DFT results

Q: What does hybrid DFT (HSE06) give for trigonal CrMoCN (space group P3m1, #156)?
A: The net magnetization is 0.28 μB per atom.

Task: estimate the DFT (PBE) result for tetragonal Sr2RuNbO6 (space group P4/mmm, #123) (+2% biaxial strain in the (001) plane).
Answer: net magnetization 0.13 μB per atom

In experiments on unstrained BaYMn2O5 (P4/nmm), the saturation moment per atom is 0.1056 μB (powder, magnetization).
Q: What does RPBE give for tetragonal BaYMn2O5 (space group P4/mmm, #123) (+2.4% uniaxial strain along [001]) (remark: not the ground state)?
A: The net magnetization is 0.91 μB per atom.

Q: What does DFT-LDA give for tetragonal KMnSb (space group P4/nmm, #129)?
A: The net magnetization is 0.00 μB per atom.

Task: estimate the PBE+U result for orthorhombic Li2CrGeO5 (space group Pmn2_1, #31).
Answer: net magnetization 0.22 μB per atom

Task: estimate the hybrid DFT (HSE06) result for rhombohedral Ni3SO6 (space group R3, #146) (+0.75% biaxial strain in the (0001) plane) (remark: not the ground state).
Answer: net magnetization 0.60 μB per atom

Task: estimate the DFT (PBEsol) result for rhombohedral NdOF (space group R-3m).
Answer: net magnetization 1.00 μB per atom

Q: What does hybrid DFT (HSE06) give for orthorhombic V3CrO8 (space group Cmmm, #65) (+1.5% biaxial strain in the (001) plane)?
A: The net magnetization is 0.42 μB per atom.